DFT results

SrAgSb (P63mc, hexagonal), in the unit cell of CaAgSb by MGGAC -> calculated band gap 0.31 eV
TiAu2Cd (Fm-3m) by HSE12s -> calculated band gap 0.00 eV
AlInSSe2 (Cc, monoclinic) by hybrid DFT (HSE06) -> calculated band gap 2.56 eV
Mo2Ge (P4/nmm, tetragonal) by hybrid DFT (HSE06) -> calculated band gap 0.00 eV
AuGeAs (C2, monoclinic) by hybrid DFT (HSE06) -> calculated band gap 0.48 eV
ZrVAs (I4/mmm) by MGGAC -> calculated band gap 0.00 eV
MgZn4Se2Te3 (I-4m2, tetragonal), +2.4% [001] uniaxial strain, lateral dimensions fixed by PBEsol+U -> calculated band gap 0.98 eV
ZrNbV4 (F-43m, cubic), in the unit cell of TaNbV4 by DFT-PBEsol -> calculated band gap 0.00 eV
anti-ThCr2Si2-type La2BiO2, biaxially strained by -0.8% in the (001) plane by DFT (r2SCAN) -> calculated band gap 0.00 eV
ZnPt2In (Pmm2, orthorhombic), +1% equibiaxial strain in (010), other strain components zero by DFT-PBEsol -> calculated band gap 0.00 eV
CaHgBr2 (R-3m, rhombohedral) by evGW0@r2SCAN -> calculated band gap 5.73 eV
AlPOTeSe2 (P1) by DD-RSH-CAM -> calculated band gap 2.66 eV
Ti2Rh4SiGe (Cmmm), +1.5% biaxial strain in the (001) plane, other dimensions held by HISS -> calculated band gap 0.00 eV
δ′-NbN by DFT (LDA) -> calculated band gap 0.00 eV; vs observed: NbN (Fm-3m): band gap = 0 eV (a metal, no gap)
SiC (Imm2, orthorhombic) by hybrid DFT (HSE06) -> calculated band gap 0.45 eV; vs observed: SiC (2H, P63mc): band gap = 3.2 eV
BaAg2P2 (I4/mmm, tetragonal) by rSCAN -> calculated band gap 0.00 eV
scheelite-type HfGeO4, uniaxial strain ε = +1.2% along [100] by hybrid DFT (HSE06) -> calculated band gap 6.11 eV
CsCdTlF4 (I4mm, tetragonal) by AK13 -> calculated band gap 5.72 eV
ZrSi2 (Cmcm), -3% biaxial strain in the (001) plane, other dimensions held by DFT (r2SCAN) -> calculated band gap 0.00 eV; vs observed: unstrained ZrSi2 (Cmcm): band gap = 0 eV (metallic, no gap)
ZrZnNi4 (F-43m), at 2.5 GPa by DFT (r2SCAN) -> calculated band gap 0.00 eV
SnBrI3 (P21, monoclinic), at a pressure of 1 GPa by EV93 -> calculated band gap 1.58 eV
Zr2PdIn (P4/mmm) by hybrid DFT (HSE06) -> calculated band gap 0.00 eV
CsAuS (Cmcm, orthorhombic) by DD-RSH-CAM -> calculated band gap 3.68 eV
Ba2In2O5 (P4/mmm, tetragonal) by hybrid DFT (HSE06) -> calculated band gap 1.51 eV; vs observed: Ba2In2O5 (Ima2): optical gap = 2.94 eV (at an unstated temperature, by diffuse reflectance spectroscopy, on a polycrystal)